Simulation summary

PBEsol+D3(BJ) gives Bi substituting for Te (next to 4 Cd) in Cd2Zn2SeTe3 [P-4m2] (1 in 12) (remark: doubtful) a net spin magnetisation per cell of 0.332 μ_B and a maximum local spin moment of 0.067 μ_B.
LDA predicts that TaNb2Mo5(100) [I4/mmm, No. 139] (6.7 Å film) has a DOS near EF (about ±0.2 eV) of 1.115 states/eV per atom.
GGA-PBEsol predicts that the (110) surface of CrMn2Ni [P4/mmm] (4.1 Å film) (remark: doubtful) has a magnetization M of 1.06 μ_B/atom.
rev-vdW-DF2 predicts that an Al dopant on a Si site (AlSi) in TiNb2Si2 [P4/mbm, No. 127] (1 in 12) (remark: doubtful: it includes the strain energy of another functional's geometry) has an energy of substitution of 0.92 eV.
r²SCAN gives ZnCu2Ag12 [Immm, No. 71] a DOS near EF (about ±0.4 eV) of 0.266 states/eV per atom and an excess enthalpy over a mechanical mixture of Immm CuAg4 and Immm ZnAg4 of -2.779 meV/atom.
r²SCAN predicts that a neutral As-on-Zr antisite (15-fold site) in HfZr2Pd4As4 [P1] (33-atom cell, from the pure elements) has a defect formation energy of 3.59 eV.
vdW-DF3-opt1 gives RbKAuAs(110) [Ama2, No. 40] (4.9 Å film) an electron affinity of 2.40 eV.
PET-OMAD-S (machine-learned potential) predicts that NiAs-type PdTe has a mean atomic volume of 21.1 A^3/atom. In the lab, PdTe (P63/mmc) shows a volume of 21.17 Å³/atom (diffraction).
GGA-PBEsol gives Ir3RhCo4(11-20) [R3m, No. 160] (5.3 Å film) a DOS near EF (about ±0.2 eV) of 1.415 states/eV per atom, a degree of spin polarisation around EF of -19.75 % and a maximum local spin moment of 1.897 μ_B.
HISS predicts that CaPdSeO6(11-20) [P312, No. 149] (7.5 Å film) has an electron affinity of 5.54 eV.
r2SCAN+D3(BJ) gives In2Te4S [C2/m, No. 12] a hole effective mass (harmonic mean over directions) of 0.312 m_e.
HSEsol predicts that the (110) surface of Ta2MoMn [P4/mmm] (4.4 Å film) has a work function φ of 4.74 eV.
AM05 gives ZnVO3 [Pnma, No. 62] a magnetization M of 0.20 μ_B/atom.
r²SCAN gives Co7Cu [Imm2, No. 44] a mean atomic volume of 10.8 A^3/atom.
GGA-PBEsol gives a neutral Ni-on-Al antisite in Ti2Ru2NiAl [P3m1] (36-atom cell, from the pure elements) a defect formation energy of 1.20 eV.
GGA-PBEsol gives an Ag dopant on a Mg site (AgMg) (site 2 of 3) in Mg5RhCu4 [P4/mmm, No. 123] (1 in 20) an energy of substitution of 0.19 eV.
HSE predicts that a Zr dopant on a Hf site (ZrHf) in HfCuAl2 [P4/mmm, No. 123] (1 in 8) has an energy of substitution of -0.32 eV.
HSE predicts that Mg2Ir2Si(100) [P4/mbm, No. 127] (12.2 Å film) has a computed bandgap energy of 0.00 eV.
BEEF-vdW predicts that a neutral Kr interstitial (Kr_{i}) in PdCuP2O7 [C2, No. 5] (33-atom cell) (remark: not the ground state) has a DOS near EF (about ±0.4 eV) of 0.362 states/eV per atom, a degree of spin polarisation around EF of -6.55 %, a net spin magnetisation per cell of 1.694 μ_B and a maximum local spin moment of 0.578 μ_B.
r²SCAN gives ordered H3In0.5Ga0.5NF3 [Cm, No. 8] an effective mass of electrons of 0.55 m_e.
HSE predicts that a neutral vacancy on the As sublattice (VAs) (next to 3 Al and 1 Ga) in ordered Ga0.25Al0.75As0.75Sb0.25 [P3m1, No. 156] (32-atom cell, from the pure elements) (remark: doubtful: it includes the strain energy of another functional's geometry) has a defect formation energy of 4.23 eV.
LDA gives the (110) surface of RuH [Fm-3m] (5.6 Å film) (remark: doubtful: it includes the strain energy of another functional's geometry) a surface energy per unit area of 2.75 J m-2.
N12-SX gives ordered Mg0.25Cd0.75S0.25Te0.75(11-20) [P3m1, No. 156] (4.5 Å film) an electron affinity of 2.68 eV.
LDA predicts that Bi substituting for P in zinc-blende GaP [F-43m] (6.25% Bi) has a computed largest Eg near the Fermi energy of 1.079 eV and a computed ε(lowest unoccupied) − ε(highest occupied) of 1.079 eV. In experiments on undoped GaP (zincblende, F-43m), the band gap is 2.25 eV (300 K).